First-principles data

Ga2O(CN2)2 in Cm was studied in r2SCAN+rVV10, where its density equals 3.07 g/cm^3, its energy relative to competing phases equals 233 meV atom⁻¹ and its cohesive energy equals 5.22 eV/atom.

Y2MoN4 in P212121 was studied in DFT-r2SCAN, where its enthalpy of formation equals -1.27 eV/atom.

RuAl₂Si in P2₁/c was studied in DFT-r2SCAN, where its total magnetic moment per atom equals 0.00 μB per atom.

AgGa in Pm was studied in the learned potential PET-MAD, at its own relaxed structure and not DFT's, where its V0 (MLIP-relaxed structure) equals 17.61 Å^3/atom, its formation energy ΔEf with structures relaxed and evaluated by a machine-learned interatomic potential equals 0.056 eV/atom and its machine-learned force field energy above the hull of competing phases at MLFF-optimised geometries equals 63 meV atom⁻¹. When AgGa (Pm-3m) is measured, the volume is 15.94 Å³/atom (diffraction).

Within r2SCAN+rVV10, ScAg₃Sb₂ in P-3m1 is found to have an atomic volume of 21.2 Å^3/atom.

Within DFT-r2SCAN, AlPO₄ in Imma is found to have a calculated band-gap energy of 6.07 eV. Experiment gives AlPO4 (phase not stated) an optical gap of 8.1 eV.

Within r2SCAN+rVV10, Sb₃S₄ in Pnma (NSP calculation) is found to have an enthalpy of formation of -0.26 eV/atom.

SnS in P213 was studied in r2SCAN+rVV10, where its total magnetic moment per atom equals 0.00 μB per atom.